First-principles data

Q: What does HSE06+D3(BJ) give for HfSe2 (space group R-3m) (at 2 GPa)?
A: The calculated Eg is 0.80 eV.
Experiment gives HfSe2 (P-3m1) at ambient pressure a band gap of 1.1 eV.

Task: estimate the HSE result for CuAl3P2Te2 (space group P-4m2).
Answer: calculated Eg 1.41 eV

Task: estimate the BEEF-vdW result for ordered Ge₀.₅Sn₀.₅SSe (space group Pm, No. 6).
Answer: calculated Eg 0.37 eV

Q: What does GGA-PBEsol give for TeO3 (space group R-3c) (at 4 GPa)?
A: The calculated Eg is 1.45 eV.
Experimentally, TeO3 (VF3-type rhombohedral (phase I, beta-TeO3), R-3c) at ambient pressure has a band gap of 3.25 eV (powder).

Task: estimate the DD-r²SCANH+SOC result for CdSbO2F (space group P21/m).
Answer: calculated Eg 4.08 eV

Task: estimate the PBEsol+DMFT result for PdAlTe₄ (space group P1̄, No. 2).
Answer: calculated Eg 0.00 eV

Task: estimate the DD-RSH-CAM result for luzonite-type In₀.₂₅Ga₀.₇₅P.
Answer: calculated Eg 2.08 eV

Task: estimate the evGW0@r²SCAN result for ordered Cd₀.₆Hg₀.₄S₀.₈Te₀.₂ (space group Imm2, No. 44) (under biaxial strain of -3% in the (100) plane).
Answer: calculated Eg 0.69 eV